compound  symmetry  case  experiment  theory  remark  highest optical phonon frequency at Γ [cm-1]
hexagonal silver cyanide  P6mm  -  AgCN (R3m): highest zone-centre phonon 2164 cm⁻¹ (powder, infrared spectroscopy)  sX-LDA  without LO-TO splitting  2421
tetragonal Nb₃Sc₂Zn  P4/mmm  -  -  HSE06  without LO-TO splitting  212
rhombohedral TlAsTe₂  R3m  -  -  LC-ωPBE+SOC  without LO-TO splitting  208
trigonal Ca₃SSe₂  P3̄m1  under 0.5 GPa pressure  -  PBEsol  without LO-TO splitting  288
trigonal dimolybdenum nitride  P3̄1m  at the lattice parameters of V₂N  -  PET-OMat-S (machine-learned potential)  without LO-TO splitting  775
tetragonal LiCu₂BiS₄  I4̄2m  (001) plane strained biaxially by -0.75%  -  PBEsol  without LO-TO splitting  429
orthorhombic BSeCl  Amm2  -  -  HSE06+D3  without LO-TO splitting  1014
monoclinic CuHgTlTe₃  Cm  -  -  r2SCAN  without LO-TO splitting  165